DFT results

At the rVV10 level, C₄H₅N₃Se₅ (space group P1̄, triclinic) (remark: doubtful: the cell isn't fully relaxed) shows an electron effective mass of 1.38 m_e.
At the GW (G0W0 from r2SCAN) level, Sr₂NiPdS₄ (strontium nickel palladium sulfide) (space group C2/m, monoclinic) (lattice parameters set to Sr₂NiPdSe₄ values) shows a calculated smallest direct gap of 1.022 eV.
According to PET-OMAD-S (machine-learned potential), Zn2Sn2HgTe5 (space group P1) (remark: without LO-TO splitting) has a highest zone-center phonon of 189 cm-1.
According to MACE-MPA-0 (machine-learned potential), LaSeBr (space group Pnma) has a bulk modulus of 39 GPa.
At the GW (G0W0 from r2SCAN) level, B-tantala (space group C2/c, monoclinic) shows a calculated smallest direct gap of 4.901 eV. When Ta2O5 (Amm2) is measured, the band gap is 4.0 eV (powder, diffuse reflectance).
According to HLE17, AsInS₂ (space group R3m, rhombohedral) has an electron effective mass of 0.52 m_e.
At the HISS level, intermetallic Co₄Pd₅PtNi₂ (space group P1, triclinic) (ordered P1 structure with 40% unlike-atom pairs) (remark: doubtful: the cells may be in different spin or electronic states, so their differences needn't come from the stated change) shows a density of states within about 0.4 eV of the Fermi level of 0.274 states/eV per atom, a spin polarisation near the Fermi level of -21.04 % and a largest spin moment on one atom of 2.438 μB.
According to rev-vdW-DF2, AsSe (arsenic monoselenide) (space group P2₁/c, monoclinic) (-2% uniaxial strain parallel to [010]) has a hole mass (harmonic mean over directions) of 0.721 m_e, an energy relative to the unstrained cell of 0.761 meV/atom and a uniaxial stress, positive in tension of -0.442 GPa.
At the SCAN level, intermetallic W₂RuCu (space group P4/mmm, tetragonal) shows a formation energy of 0.2 eV/atom.
According to rSCAN, BaPtBiO₆ (barium platinum bismuth oxide) (space group P312, trigonal) (remark: doubtful: the average over energy may be far from the value at the Fermi level itself, and can even change the other way) has a density of states within about 0.4 eV of the Fermi level of 0.624 states/eV per atom.
According to HSE06+D3, Hf₃PtS₂Se₆ (space group P2/m, monoclinic) has a lattice constant a of 6.300 Å, a lattice constant b of 3.681 Å, a lattice constant c of 12.38 Å, a density of 7.338 g/cm³, a mean distance to the nearest neighbour of 2.562 Å and a β of the conventional cell of 90.92 °.
According to mBJ, SrCaTiO4 (space group Cmcm) (on the lattice of SrCaGeO4) has a calculated band gap of 3.1 eV.